[PBE] ordered Mg₀.₅Zn₀.₅O (P4̄m2, #115), (001) in-plane biaxial strain of +2%, no out-of-plane cell relaxation: frequency of the lowest Γ-point optical mode (negative values denote imaginary frequencies) = 186.5 cm^-1, average high-frequency dielectric constant = 3.840
[PBE] Sb₂Te₃ (antimony tritelluride), 2D sheet, -3% in-plane biaxial strain: strain-induced change in total energy = 14.85 meV per atom, mean in-plane 2D stress (positive = tensile) = -2.592 N/m
[PBE] ordered Hf₀.₅Zr₀.₅O₂ (P4̄m2, #115), at 20 GPa: unit cell dimension a = 3.519 Å, length of lattice vector c = 5.028 Å, ρ_calc = 8.897 g/cm3, ⟨dNN⟩ = 2.067 Å, mean bond length between the Zr site and its 4 nearest neighbours = 2.072 Å
[MACE-MPA-0 (machine-learned potential)] ZnFe₂Se₄ (Fd3̄m, #227): frequency of the lowest Γ-point optical mode (negative values denote imaginary frequencies) = 76.76 cm^-1
[MACE-MPA-0 (machine-learned potential)] Ga₃AlN₃Sb (P3m1, #156): B0 = 72 GPa
[MACE-MPA-0 (machine-learned potential)] La₂AsO₂ (I4/mmm, #139): formation energy = -2.8 eV per atom
[revTPSS] Fe₃Ag₃Se₄ (Cm, #8): calculated band gap Eg = 0.0 eV
[PBE] HfTaC2 (P4/mmm): DOS within ~0.2 eV of EF = 0.271 states/eV per atom, average electron speed at the Fermi level = 7.937 10⁵ m/s
[LDA] LiNbO₃ (lithium metaniobate) (C2/m, #12), uniaxial [010] strain of -0.5%: reciprocal of the direction-averaged inverse hole effective mass = 1.450 m_e
[PBE+D3(BJ)] MoSeTe (R3m, #160), [11̄00]–[112̄0] shear strain: +4.5%: frequency of the lowest Γ-point optical mode (negative values denote imaginary frequencies) = 138.1 cm^-1
[PBEsol] MoTe2, sheet: reciprocal of the direction-averaged inverse hole effective mass = 0.692 m_e, mean in-plane stiffness (2D Young's modulus) = 87.67 N/m
[PBE] ordered Sn₀.₅Si₄.₅C (P3, #143): electron effective mass = 0.30 m_e
[PET-OMAD-S+D3(BJ) (machine-learned potential)] ZrSiTe (zirconium silicon telluride) (P4/nmm, #129), uniaxial [110] strain of -3%: volume per atom = 20 Å³ per atom; vs measured: unstrained ZrSiTe (P4/nmm): volume = 21.66 Å³/atom (295 K, diffraction)
[LDA] PbAs2S2Te2 (R-3m): formation energy = -0.3 eV per atom
[PET-OMat-S (machine-learned potential)] CrMn₂AlN (P4/mmm, #123): volume per atom = 11 Å³ per atom
[PET-MAD-S 1.6+D3(BJ) (machine-learned potential)] CdI2-type magnesium dibromide (P3̄m1, #164), biaxial ε∥ = +0.5%, (0001) plane: frequency of the lowest Γ-point optical mode (negative values denote imaginary frequencies) = 98.34 cm^-1